Simulation summary

Crystal & Symmetry & Case & measured & Functional & Remark & Formation energy per atom [eV atom⁻¹] \\
\hline
Ca3S2Se & #187 & - & - & PET-OMat-S (machine-learned potential) & - & -2.04 \\
Hg3Pd7Ba2O14 & #12 & - & - & WC & doubtful: it includes the strain energy of another functional's geometry & -0.97 \\
MnFe2Pt3Ni6 & Pmm2 & - & - & RPBE & doubtful: it includes the strain energy of another functional's geometry & -0.18 \\
Zn5MgS4Te2 & #156 & - & - & DFT (PBE) & - & -0.71 \\
ordered InP0.8As0.2 & #160 & - & - & AM05 & doubtful: it includes the strain energy of another functional's geometry & -0.21 \\
AlH3 & Fd-3m & - & formation enthalpy = -7.99 kJ/mol, or -0.0207 eV per atom (by differential scanning calorimetry) & PET-OMat-S (machine-learned potential) & - & -0.04 \\
Ga4InAs3Sb2 & #8 & - & - & DFT (PBEsol) & - & -0.20 \\
ZnCd2Te3 & #119 & - & - & DFT (PBE) & - & -0.45 \\
CdSnS2 & P4/mmm & - & - & DFT (PBE) & doubtful: it includes the strain energy of another functional's geometry & -0.43 \\
GaRuZrMg & #216 & - & - & DFT (PBEsol) & - & -0.32 \\
CrWGe2Si2 & #38 & - & - & DFT (PBEsol) & doubtful: it includes the strain energy of another functional's geometry & -0.18 \\
alpha-SnS & #62 & - & formation enthalpy = -100 kJ/mol (298 K) & DFT (PBE) & - & -0.45 \\
Ta5Sc5Ge6 & #6 & - & - & MACE-MPA-0 (machine-learned potential) & - & -0.53 \\
BiSbSeTe2 & #10 & 2D slab, 1 monolayer & - & SevenNet-l3i5 (machine-learned potential) & doubtful: it includes the strain energy of another functional's geometry & -0.25 \\
B1 ThSb & - & - & - & DFT (PBEsol) & - & -0.90 \\
ZrTe5 & #63 & - & - & DFT-LDA & - & -0.50 \\
Nb4CN & #11 & - & - & r2SCAN+rVV10 & doubtful: it includes the strain energy of another functional's geometry & -0.81 \\
α-quartz BeF2 & - & - & formation enthalpy = -1026.8 kJ/mol, or -3.5474 eV/atom (quartz type, 298 K) & r2SCAN meta-GGA & - & -3.51 \\
Ge3Si2C & #44 & - & - & PET-MAD-S 1.6 (machine-learned potential) & - & 0.32 \\
AlIn6P5As2 & #160 & - & - & PET-OMAD-S (machine-learned potential) & - & -0.23 \\
NbTaPdS6 & #8 & 2D slab, 1 monolayer & - & r2SCAN+D3(BJ) & - & -0.95 \\
hexagonal CdCsBr3 & - & - & formation enthalpy = -743 kJ/mol (powder, 298.1 K, solution calorimetry) & DFT (PBE) & doubtful: it includes the strain energy of another functional's geometry & -1.37 \\
Zn4TeS2Se & #6 & - & - & r2SCAN meta-GGA & doubtful: it includes the strain energy of another functional's geometry & -0.80 \\
Ge9Sn2Si & #8 & - & - & r2SCAN meta-GGA & - & 0.06 \\
Al3Ag2NaO6 & #12 & - & - & DFT (PBEsol) & - & -2.09 \\
SnGeSeTe & #11 & 2D slab, 1 monolayer & - & PET-OMat-S (machine-learned potential) & doubtful: it includes the strain energy of another functional's geometry & -0.18 \\
rock-salt TiC & #225 & - & formation enthalpy = -186 kJ/mol (give or take 0.093, at 298 K) & DFT (PBE) & - & -0.90 \\
ordered W0.5Mo0.5N & #107 & - & - & DFT (PBE) & - & -0.11 \\
Ba6BiAgN2 & #187 & - & - & DFT-LDA & doubtful: it includes the strain energy of another functional's geometry & -0.69 \\
CdZnSSe & R3m & - & - & PBEsol+D3(BJ) & doubtful: it includes the strain energy of another functional's geometry & -0.64 \\
GeSi2N4 & #74 & - & - & r2SCAN meta-GGA & doubtful: it includes the strain energy of another functional's geometry & -0.75 \\
GeHfSiN4 & #6 & - & - & PET-OMAD-S (machine-learned potential) & - & -0.94 \\